compound  space group  case  functional  remark  result  expt.
hexagonal cadmium(II) telluride  #186  (11-20) slab, 9.2 Å film  PET-OMAD-S (machine-learned potential)  -  surface energy 0.2 J/m²  -
Ta3Mo  #225  -  PET-MAD-S 1.6 (machine-learned potential)  -  formation energy -0.1 eV per atom  -
D019 Fe3Ge  P63/mmc  (0001) surface, 6.2 Å film  DFT (PBE)  -  net magnetic moment 1.7 μB per atom  -
stannic selenide  -  bismuth replacing tin in a sheet, 8.33% Bi  HSE03  -  ionization potential 6.3 eV  -
α-quartz germanium(IV) oxide  -  (0001) slab, 5.7 Å film  DFT-LDA  doubtful: it includes the strain energy of another functional's geometry  surface energy 1.9 J/m²  -
A-type lutetium sesquioxide  #164  -  DFT (PBEsol)  -  volume 13 Å³ per atom  Lu2O3 (I213): volume 14.02 Å³/atom (diffraction)
ordered SnSi1.5Ge0.5C2  #156  neutral silicon-site vacancy (next to 4 C), 40-atom cell  DFT (PBE)  -  density of states within about 0.4 eV of the Fermi level 0.141 states/eV per atom  -
ordered Ge0.25Si0.75  #160  (11-20) slab, 7.8 Å film, hydrogen-capped  DFT (PBEsol)  -  surface energy relative to the bulk and H2 molecules 0.217 J/m²  -
carborundum  #166  -  PET-OMAD-S (machine-learned potential)  -  volume 11 Å³ per atom  SiC (24-layer polytype, R3m): volume 10.37 Å³/atom (diffraction)
GeSb2SeTe3  R3m  -  DFT-LDA  -  formation energy -0.1 eV per atom  -
InGaNAs  #156  -  DFT (PBE)  -  volume 20 Å³ per atom  -
ZnPb  #221  (1 1 0) slab, 12.9 Å film  WC  -  surface energy 0.6 J/m²  -